Compound & Space group & System & Theory & Remark & Result & experiment \\
\hline
NdMnO3 & Pnma & double counting: following, kelvin: 600 & PBEsol+DMFT at 600 K, paramagnetic & 4f levels left out; 4f moments left out & DMFT gap in the paramagnetic phase 1.1 eV; largest PM-state long-lived site magnetic moment along one axis calculated with DMFT 3.88 μB; largest equal-time local moment ⟨m_z²⟩^(1/2) from dynamical mean-field theory (DMFT) 3.97 μB & - \\
CaCu$_3$Fe$_2$Sb$_2$O$_{12}$ & Pn$\bar{3}$ & double counting: following, kelvin: 600 & PBEsol+DMFT at 600 K, paramagnetic & - & DMFT gap in the paramagnetic phase 3.3 eV; largest PM-state long-lived site magnetic moment along one axis calculated with DMFT 4.71 μB; largest equal-time local moment ⟨m_z²⟩^(1/2) from dynamical mean-field theory (DMFT) 4.74 μB & - \\
orthorhombic Ni$_3$(AsO$_4$)$_2$ & - & double counting: following, kelvin: 600 & r2SCAN+DMFT at 600 K, paramagnetic & - & DMFT gap in the paramagnetic phase 4.4 eV; largest PM-state long-lived site magnetic moment along one axis calculated with DMFT 1.88 μB; largest equal-time local moment ⟨m_z²⟩^(1/2) from dynamical mean-field theory (DMFT) 1.91 μB & - \\
Sc4CoPd3 & Im-3m & double counting: fixed, kelvin: 600 & r2SCAN+DMFT at 600 K with a fixed double counting, paramagnetic & - & DMFT gap in the paramagnetic phase 0.0 eV & - \\
delafossite CuFeO$_2$ & - & double counting: fixed, kelvin: 600 & PBEsol+DMFT at 600 K with a fixed double counting, paramagnetic & - & DMFT gap in the paramagnetic phase 0.0 eV; largest PM-state long-lived site magnetic moment along one axis calculated with DMFT 4.01 μB; largest equal-time local moment ⟨m_z²⟩^(1/2) from dynamical mean-field theory (DMFT) 4.07 μB & CuFeO2 (R-3m): band gap = 1.15 eV (optical) \\
MnFe$_3$O$_5$ & Cmcm & double counting: fixed, bands: pbesol, kelvin: 600 & PBEsol+DMFT at 600 K with a fixed double counting, paramagnetic & - & DMFT gap in the paramagnetic phase 0.0 eV; largest PM-state long-lived site magnetic moment along one axis calculated with DMFT 4.78 μB; largest equal-time local moment ⟨m_z²⟩^(1/2) from dynamical mean-field theory (DMFT) 4.80 μB & - \\
quadruple perovskite SrCu$_3$Ru$_4$O$_{12}$ & - & double counting: fixed, kelvin: 600 & r2SCAN+DMFT at 600 K with a fixed double counting, paramagnetic & - & DMFT gap in the paramagnetic phase 0.0 eV; largest PM-state long-lived site magnetic moment along one axis calculated with DMFT 0.75 μB; largest equal-time local moment ⟨m_z²⟩^(1/2) from dynamical mean-field theory (DMFT) 1.66 μB & - \\
CoNiSi & Pnma & double counting: fixed, kelvin: 600 & r2SCAN+DMFT at 600 K with a fixed double counting, paramagnetic & - & DMFT gap in the paramagnetic phase 0.0 eV & - \\